First-principles data

K4Ag2AsBi [Amm2, orthorhombic] by PET-MAD-S 1.6+D3(BJ) (machine-learned potential) => formation energy from the elements -0.46 eV per atom
PbFCl [P63/mmc, hexagonal], -0.5% [0001] uniaxial strain by DFT (PBE) => atomic volume 21.9 Å^3/atom; vs measured: unstrained PbFCl (P4/nmm): volume 20.32 Å³/atom (diffraction)
GaAsP2, 2D slab, uniaxial Δa/a0 = +1.5%, with a the shortest lattice vector by r2SCAN meta-GGA (remark: doubtful) => conduction band minimum below the vacuum level 5.43 eV
Zr6NiTe2 [P-62m, hexagonal], (0001)-plane biaxial strain: +3.6%, cell clamped out of plane by DFT (PBEsol) => average nearest-neighbour interatomic distance 2.847 Å, minimum distance from Zr to its nearest neighbors 2.628 Å, longest Zr–neighbour distance in the first coordination sphere 3.363 Å
BiGaPSb [Pmm2, orthorhombic] by PET-OMAD-S (machine-learned potential) => lowest optical phonon frequency at Γ (imaginary shown as negative) 48.84 1/cm
CdGeCrO4 [Pnma, orthorhombic] by PBE+U => unit-cell edge length a 11.17 Å, length of lattice vector b 6.534 Å, c 5.204 Å
SrAl2B2Se7 [R32, rhombohedral] by rSCAN => formation energy from the elements -0.75 eV per atom
In2AlSbAs2 [I-4m2, tetragonal], (001)-plane biaxial strain: -3%, cell clamped out of plane by DFT (PBE) => lowest optical phonon frequency at Γ (imaginary shown as negative) 32.99 1/cm